Calculated properties

PdCd$_{2}$ intermetallic in P-3m1 was studied in vdW-DF3-opt2, where its average volume per atom equals 18.7 A^3/atom. Within PBEsol, Hg$_{3}$SSe$_{2}$ in P31m is found to have an average volume per atom of 27.6 A^3/atom. CdIn$_{2}$S$_{4}$ (cadmium indium sulfide) in I4/m was studied in PET-OMat-S (machine-learned potential), where its average volume per atom equals 28.0 A^3/atom. In the lab, CdIn2S4 (Fd-3m) shows a volume of 22.48 Å³/atom (diffraction). CaGeAs$_{2}$ in I-42d was studied in PBEsol, where its average volume per atom equals 24.9 A^3/atom.